## tetragonal Cu3YBa2O6 (P4/mmm, No. 123), carriers: holes
HSE06 with spin-orbit coupling where it matters, averaged at 300 K results
remark: without spin-orbit coupling
average effective mass of holes with the HSE06 hybrid functional: 2.37 m₀

## CuTeSeI (P21/c, No. 14), temperature: 600, bands: hse06, carriers: holes, doping: 19
phonons at Γ and the response to a field (r2SCAN+rVV10) results
static permittivity entered in the AMSET transport calculation: 13.6
ħω_po: 12 meV

## HBO2 (P21/c)
TASK results
calculated TASK lowest direct band gap minus fundamental band gap: 0.02 eV

## AlB2-type CaSi2 (P6/mmm, No. 191)
r2SCAN meta-GGA results
mass per unit volume: 2.62 g/cc
energy of cohesion: 4.14 eV per atom
density of states at the Fermi level: 0.508 per eV per atom
experimental value: CaSi2 (R-3m): density = 2.5 g/cm³ (298 K)

## ZrTi3Ta16N24 (P312), (11-20) surface
r2SCAN meta-GGA results
E_surf: 2.4 J m⁻²

## Mg3YSi4 (Amm2, No. 38)
r2SCAN meta-GGA results
mass per unit volume: 2.87 g/cc
decomposition energy ΔE_d (compound minus competing phases): 190 meV per atom
energy of cohesion: 3.66 eV per atom
density of states at the Fermi level: 0.39 per eV per atom

## Ti2WB2C2 (R-3m), (10-17) surface
r2SCAN meta-GGA results
E_surf: 1.9 J m⁻²

## LiZnTiWO6 (R3)
r2SCAN+rVV10, from the Fermi surface results
average plasma frequency ω_p: 3.14 eV

## PbBaSi (Pmn21, No. 31)
r2SCAN meta-GGA results
net spin moment: 0.0 Bohr magnetons per atom

## Sn2ZrO6 (Cmmm, No. 65)
r2SCAN, harmonic results
lowest optical phonon frequency ω_opt(Γ) in r2SCAN (< 0 if imaginary): 63 cm-1
frequency of the top phonon branch at Γ at the r2SCAN level, ignoring LO-TO splitting: 797 cm-1
lowest cell-doubling phonon frequency (r2SCAN, negative if imaginary): 38 cm-1
r²SCAN minimum phonon frequency (negative if imaginary, otherwise set to 0): 0 cm-1
r²SCAN maximum phonon frequency ω_max: 798 cm-1
average phonon frequency (r2SCAN): 373 cm-1

## SiSe2 (I-42d, No. 122)
r2SCAN meta-GGA results
mass per unit volume: 3.89 g/cc
decomposition energy ΔE_d (compound minus competing phases): 17 meV per atom
energy of cohesion: 3.75 eV per atom
experimental value: SiSe2 (phase not stated): density = 3.665 g/cm³, cohesive energy = 3.61 eV per atom (heats of formation)

## Nb2Co4O9 (P-3c1, No. 165)
r2SCAN+U results
shear modulus μ: 54 GPa
Young's modulus of elasticity: 148 GPa

## SiC (Pbca, No. 61)
G0W0 from r2SCAN results
minimum vertical band gap from one-shot GW with spin-orbit coupling: 4.27 eV
calculated ΔE_g (direct minus fundamental, SOC-corrected G0W0): 0.40 eV

## Bi2CoMnO6 (R3)
r2SCAN+U results
net spin moment: 0.6 Bohr magnetons per atom

## ReBiO4 (Cmcm, No. 63), (110) face
r2SCAN meta-GGA results
WF: 3.7 eV

## Ba2Pb(TeO3)3 (P3)
r2SCAN+rVV10 results
volume per atom: 18 Å³/atom

## Pr16K18Se3S32 (P2, No. 3), gap: own, wavelength: 589, thickness: 500
r2SCAN+rVV10 results
remark: 4f levels left out
calculated blueshift of the optical absorption onset from the electronic band gap: 0.84 eV
calculated Kane energy at the minimum direct band gap: 0.31 eV
refractive index at 589 nm: 2.47
refractive-index anisotropy at 589 nm: 0.269

## NiCs3O3 (P21/c, No. 14)
r2SCAN+U results
mass per unit volume: 5.12 g/cc
decomposition energy ΔE_d (compound minus competing phases): -11 meV per atom

## NpZnBa2O6 (Fm-3m, No. 225)
r2SCAN+U results
E_f: -2.9 eV per atom

## V2AgKTe2O12 (P-3, No. 147)
r2SCAN+U results
net spin moment: 0.0 Bohr magnetons per atom

## Ag2BeGeTe4 (I-4), temperature: 300, bands: hse06, carriers: electrons, doping: 19
strained cells' stresses (r2SCAN+rVV10) results
longitudinal modulus used as AMSET input: 77 GPa

## Ga2O (P-3m1, No. 164)
r2SCAN meta-GGA results
E_f: -0.6 eV per atom
experimental value: Ga2O (phase not stated): formation enthalpy = -84.3 kcal/mol, or -1.22 eV/atom (298 K)

## LiO (C2/m), element: O
r2SCAN, harmonic results
lowest optical phonon frequency ω_opt(Γ) in r2SCAN (< 0 if imaginary): 248 cm-1
frequency of the top phonon branch at Γ at the r2SCAN level, ignoring LO-TO splitting: 566 cm-1
lowest cell-doubling phonon frequency (r2SCAN, negative if imaginary): 28 cm-1
r²SCAN minimum phonon frequency (negative if imaginary, otherwise set to 0): 0 cm-1
r²SCAN maximum phonon frequency ω_max: 607 cm-1
average phonon frequency (r2SCAN): 357 cm-1
experimental value: LiO (P63/mmc): highest zone-centre phonon = 788 cm⁻¹ (powder, Raman)

## ordered Sn0.75Ge0.25 (I-42d, No. 122), temperature: 300, bands: hse06
Boltzmann transport with scattering in proportion to the density of states (r2SCAN's bands fitted to HSE06's, with spin-orbit coupling) results
thermopower of the undoped material at 300 K with DOS-proportional scattering: -104 μV/K

## ZrScLaBaO6 (R3, No. 146)
r2SCAN meta-GGA results
low-frequency dielectric constant: 34

## SiSe (Cmc21, No. 36)
r2SCAN+D4 results
E_f: 0.0 eV per atom

## Ti2PoO6 (C2/c, No. 15)
r2SCANh, of the electrons alone, at long wavelengths results
birefringence: 0.097
refractive index (RI): 2.441

## Al2MgSi4C6 (P-3m1, No. 164)
r2SCAN meta-GGA results
E_f: -0.2 eV per atom

## WO3 (P63cm, No. 185)
HSE06 hybrid DFT results
net spin moment: 0.0 Bohr magnetons per atom

## Ni2MgSb (Fm-3m, No. 225)
r2SCAN meta-GGA results
bulk modulus: 128 GPa

## Si2BP (I-42d), (112) surface
r2SCAN meta-GGA results
E_surf: 1.7 J m⁻²

## CoKO2 (R-3m, No. 166), no spin
r2SCAN+U results
volume per atom: 11 Å³/atom
experimental value: CoKO2 (P4/nmm): volume = 14.36 Å³/atom (diffraction)